DFT results

We ran r2SCAN meta-GGA on the point defect Hᵢ⁰ in monoclinic ordered InP₀.₄As₀.₂Sb₀.₄ (#8) (30-site supercell, all Δμ = 0 relative to the elemental phases) and found that its formation enthalpy is 1.40 eV.

When pyrite-type SnO₂ is calculated with DFT-LDA, the volume is 11.1 Å^3/atom. In experiments on SnO2 (P42/mnm), the volume is 11.91 Å³/atom (diffraction).